Nb2 Si6 V1 (C222), (001) surface, 19.5 Å film; GGA-PBEsol; calculated VBM–CBM gap: 0.0 eV
Ge1 Mg2 O6 Ti1 (R3); GGA-PBE; calculated VBM–CBM gap: 3.2 eV
3R-MoS2, 2D sheet, 3 layers; HSE; calculated VBM–CBM gap: 1.5 eV
Hf1 O4 Zr1 (Pmmn), (100) surface, 3.6 Å film; HSE06@PBE; calculated VBM–CBM gap: 5.5 eV
zincblende SiGe, (110) surface, 11.9 Å film, hydrogen-capped; HSE; calculated VBM–CBM gap: 1.6 eV [experimental value: Si0.5Ge0.5 (alloy, amorphous): optical gap 1.45 eV (film, hydrogenated a-Si,Ge:H, about 50 at.% Ge, glow discharge, Tauc plot)]
NbRu2Al (Fm-3m), (110) surface, 4.4 Å film; GGA-PBEsol; calculated VBM–CBM gap: 0.0 eV
As1 In1; mBJ; calculated VBM–CBM gap: 0.6 eV [experimental value: band gap 0.36 eV (zincblende, 298 K)]
Ca1 Mg1 Te2 (P3m1), (11-20) surface, 7.1 Å film; HSE; calculated VBM–CBM gap: 3.2 eV
S2 W1 (P6_3/mmc), 2D sheet, 2 layers; HSE06@PBE; calculated VBM–CBM gap: 1.9 eV [experimental value: S2 W1 (monolayer, P63/mmc): optical gap 1.97 eV (monolayer, photoluminescence)]
monoclinic HfO2, (001) surface, 7.9 Å film; HSE06@PBE; calculated VBM–CBM gap: 6.1 eV [experimental value: bulk HfO2 (monoclinic, P21/c): band gap 6.0 eV (approximate)]
Ge1 Se1 Sn1 Te1 (R3m); GGA-PBEsol; calculated VBM–CBM gap: 0.2 eV
NbMnP (Pnma); GGA-PBE; calculated VBM–CBM gap: 0.0 eV
NaCl-type LaAs, (110) surface, 15.3 Å film; r²SCAN; calculated VBM–CBM gap: 0.0 eV
In2Ga3As4Sb (R3m), (11-20) surface, 4.2 Å film; r²SCAN; calculated VBM–CBM gap: 1.7 eV
LuCo3B2 (P6/mmm); GGA-PBEsol; calculated VBM–CBM gap: 0.0 eV [experimental value: band gap 0 eV (a metal, no gap)]
KI (Fm-3m), (001) surface, 14.4 Å film; HSE06@PBE; calculated VBM–CBM gap: 4.8 eV [experimental value: bulk KI (rocksalt, Fm-3m): band gap 6.2 eV]
Ge4SOSeTe (Pm); HSE06@PBE; calculated VBM–CBM gap: 0.9 eV
Al1 As3 Ga2 (P3m1), (11-20) surface, 10.1 Å film; LDA; calculated VBM–CBM gap: 0.7 eV
Mo1 S1 Se4 Te3 W3 (Pm); SCAN; calculated VBM–CBM gap: 0.8 eV
Cs2PbSnCl6 (P4/m); HSE06@PBE; calculated VBM–CBM gap: 2.0 eV
Zn2PI (R3m), sheet, 3 layers; LDA; calculated VBM–CBM gap: 0.8 eV
Ca1 Cl1 F1 (P6_3/mmc), (11-20) surface, 5.9 Å film; HSE06@PBE; calculated VBM–CBM gap: 6.4 eV
Au1 La1 (Cmcm), (010) surface, 22.7 Å film; GGA-PBE; calculated VBM–CBM gap: 0.0 eV
Te-I; revPBE; calculated VBM–CBM gap: 0.2 eV [experimental value: band gap 0.33 eV]
Zn2Cd2TeSe2S (P2); HSE06@PBE; calculated VBM–CBM gap: 1.4 eV
Ge1 O4 Si1 (I4_1md), (110) surface, 4.3 Å film; HSE06@PBE; calculated VBM–CBM gap: 4.9 eV
arsenopyrite FeAsS; LAK (remark: doubtful); calculated VBM–CBM gap: 0.9 eV [experimental value: band gap 0.78 eV]
VSe, (11-20) film, about 7 Å thick; r²SCAN (remark: not the ground state); calculated VBM–CBM gap: 0.0 eV
Ge1 Sb2 Se4 (R-3m), (11-20) surface, 3.9 Å film; r²SCAN; calculated VBM–CBM gap: 1.5 eV
h-TiAl2, (010) surface, 12.2 Å film; r²SCAN; calculated VBM–CBM gap: 0.0 eV
Bi2 S1 Sb2 Se5, 2D sheet; GGA-PBE; calculated VBM–CBM gap: 0.6 eV
Al1 As1 Ga4 P4 (R3m), (11-20) surface, 7.8 Å film; GGA-PBEsol; calculated VBM–CBM gap: 1.1 eV